Calculated properties

DFT-PBEsol run on Mn2Co3Al in Cmmm, (100) in-plane biaxial strain of +0.75% finished: density of electronic states g(E) within roughly 0.2 eV on either side of the Fermi level = 0.443 states/eV per atom, spin polarisation near the Fermi level = 88.53 %, largest on-site spin moment = 2.643 μB, strain energy per atom = 1.699 meV atom⁻¹, mean in-plane stress σ∥ (positive = tensile) = 3.235 GPa
OFR2 run on PdPt2Bi2 in R-3m, (0001) in-plane biaxial strain of +2% finished: density of electronic states g(E) within roughly 0.2 eV on either side of the Fermi level = 0.447 states/eV per atom, strain energy per atom = 8.422 meV atom⁻¹, mean in-plane stress σ∥ (positive = tensile) = 3.114 GPa
DFT-PBEsol run on MoAu3 in P63/mmc (remark: without LO-TO splitting) finished: ω_max(Γ) = 200 cm-1
DFT (r2SCAN) run on ScRhPt2 in P4/mmm, on the lattice of ScRhAu2 finished: mean nearest-neighbour distance = 2.799 Å, ⟨dNN⟩ (Pt site, 12-fold coordination) = 2.862 Å
DFT-PBEsol run on NdTeSe2O in P4/nmm finished: volume per atom = 22.0 A^3/atom
BEEF-vdW run on CdSiTeO6 in P312 finished: electron effective mass = 0.31 mₑ
DFT-PBEsol run on Hf4CB3 in Pm-3m finished: bulk modulus = 194 GPa
DFT-PBEsol run on MgCN2 in R-3m, +1% uniaxial strain along [0001] (remark: without LO-TO splitting) finished: ω_max(Γ) = 2136 cm-1
PET-OMat-S (machine-learned potential) run on W5Ru3 in Cmmm finished: volume per atom = 15.4 A^3/atom
SCAN+rVV10 run on ordered Sn0.2Ge0.1Si0.7 in R3m (remark: doubtful: the gap is so narrow that the bands may be inverted) finished: electron effective mass = 0.29 mₑ
hybrid DFT (HSE06) run on Cs3K2AgSb2 in R-3m, -3% biaxial strain in the (0001) plane finished: computed lowest direct band-gap energy E_dir = 2.061 eV, strain energy per atom = 9.420 meV atom⁻¹, mean in-plane stress σ∥ (positive = tensile) = -1.262 GPa
N12 run on RhAuAg4 in Pmmm finished: density of electronic states g(E) within roughly 0.2 eV on either side of the Fermi level = 0.616 states/eV per atom, spin polarisation near the Fermi level = -26.48 %, largest on-site spin moment = 0.417 μB
AM05 run on Mn6FeCoNi4 in I4/mmm finished: density of electronic states g(E) within roughly 0.4 eV on either side of the Fermi level = 0.984 states/eV per atom, spin polarisation near the Fermi level = 11.63 %, largest on-site spin moment = 3.336 μB
hybrid DFT (HSE06) run on In8Bi3P5 in I-4m2 finished: computed band gap Eg = 0.00 eV
mBJ run on Ba2LaRuO6 in R-3, uniaxial strain ε = +2% along [0001] (remark: not the ground state) finished: largest on-site spin moment = 2.116 μB; vs observed: unstrained Ba2LaRuO6 (P-1): ordered moment = 1.96 μB (powder, for Ru, neutron diffraction)
DFT (r2SCAN) run on HfVN2 in I41/amd (remark: not the ground state) finished: density of electronic states g(E) within roughly 0.2 eV on either side of the Fermi level = 0.628 states/eV per atom, spin polarisation near the Fermi level = 70.69 %, largest on-site spin moment = 1.854 μB